formula & symmetry & case & theory & atomic volume [Å³/atom] & experimental value \\
\hline
Ba$_{2}$ZrTiO$_{6}$ & P4/mmm & biaxial ε$_{∥}$ = +2%, (001) plane & rigid-ion Morse (force field) & 14.1 & - \\
nickel (Ni) & - & - & DFT-LDA & 10.0 & volume = 10.94 Å³/atom (diffraction) \\
CdSiCSe & P3m1 & - & MACE-MPA-0 (machine-learned potential) & 19.9 & - \\
Sn$_{3}$GeSi$_{2}$N$_{8}$ & C2 & uniaxially strained by -0.8% along [010] & GGA-PBE & 12.7 & - \\
ScIn2GaO6 & R3 & +1.5% biaxial strain in the (0001) plane & GGA-PBE & 12.3 & - \\
CaPd$_{2}$Si$_{2}$ & I4/mmm & - & LAK & 17.9 & - \\
SrNiSnH & P4/nmm & +2.4% biaxial strain in the (100) plane & PET-OMat-S (machine-learned potential) & 20.5 & - \\
Ca$_{2}$SnTeO$_{6}$ & C2/m & - & GGA-PBE & 13.8 & - \\
ordered SnS$_{0.2}$Te$_{0.8}$ & I4/mmm & - & vdW-DF-C09 & 30.6 & - \\
niobium(III) nitride (NbN) & Fm$\bar{3}$m & - & r²SCAN & 10.7 & volume = 10.57 Å³/atom (diffraction) \\
chalcopyrite CGSe & I$\bar{4}$2d & at 4 GPa & SevenNet-0 (machine-learned potential) & 21.3 & CuGaSe2 (I-42d) at ambient pressure: volume = 21.76 Å³/atom (293 K, diffraction) \\
CsCl-type LaHg & Pm$\bar{3}$m & biaxial ε$_{∥}$ = +3%, (001) plane & PBEsol+SOC & 28.3 & unstrained LaHg (Pm-3m): volume = 28.85 Å³/atom (diffraction) \\
AgGaTe2 & R-3m & - & GGA-PBEsol & 23.8 & AgGaTe2 (I-42d): volume = 29.51 Å³/atom (diffraction) \\
silicon(IV) oxide (SiO$_{2}$) & P6$_{5}$22 & uniaxially strained by +0.75% along [0001] & GGA-PBE & 18.5 & unstrained SiO2 (P3221): volume = 12.56 Å³/atom (diffraction) \\
TaGe & F-43m & - & TPSS & 24.8 & - \\
ordered Sc$_{0.5}$In$_{0.5}$N & C2/m & uniaxially strained by +0.8% along [001] & GGA-PBE & 12.4 & - \\
Zr$_{3}$Al$_{3}$C$_{5}$ & P6$_{3}$/mmc & - & PET-OMat-S (machine-learned potential) & 12.3 & - \\
rocksalt aluminium arsenide & - & - & GGA-PBEsol & 18.1 & AlAs (F-43m): volume = 22.67 Å³/atom (diffraction) \\
chromium diselenide (CrSe$_{2}$) & P$\bar{3}$m1 & - & rev-vdW-DF2 & 19.8 & - \\
ordered Sn$_{0.5}$Ge$_{0.5}$O$_{2}$ & Cmmm & biaxial ε$_{∥}$ = +1%, (001) plane & SevenNet-l3i5 (machine-learned potential) & 11.3 & - \\
ordered Mg$_{0.5}$Cd$_{0.5}$Te & P4/mmm & uniaxially strained by -0.5% along [001] & PET-OMAD-S (machine-learned potential) & 26.3 & - \\
Ga$_{2}$AlP$_{2}$As & P3m1 & - & GGA-PBEsol & 21.0 & - \\
Bi$_{2}$CuSn & C2/m & at 0.5 GPa & GGA-PBEsol & 24.8 & - \\
titanium orthosilicate (TiSiO$_{4}$) & C2 & biaxial ε$_{∥}$ = +0.5%, (100) plane & GGA-PBE & 19.0 & - \\
RuO4 & P-43n & at 1 GPa & r2SCAN+D3(BJ) & 13.8 & - \\
NbMoS$_{4}$ & P$\bar{6}$m2 & uniaxially strained by -1% along [11$\bar{2}$0] & PBE+D3(BJ) & 17.8 & - \\
YScAl4N6 & Cm & +1.5% biaxial strain in the (001) plane & r²SCAN & 10.1 & - \\
V$_{4}$Al$_{13}$Ge$_{4}$ & F$\bar{4}$3m & - & GGA-PBE & 16.9 & - \\
BaSrCoNiO5 & Pmmm & -3% biaxial strain in the (100) plane & SevenNet-l3i5 (machine-learned potential) & 13.0 & - \\
hafnium(IV) oxide (HfO$_{2}$) & Pca2$_{1}$ & - & GGA-PBEsol & 10.9 & HfO2 (P21/c): volume = 11.53 Å³/atom (diffraction) \\
Mg$_{2}$Cd$_{3}$SeTe$_{4}$ & Cm & uniaxially strained by +3% along [010] & GGA-PBE & 34.3 & - \\
AlGaNAs & Cm & - & GGA-PBEsol & 16.3 & - \\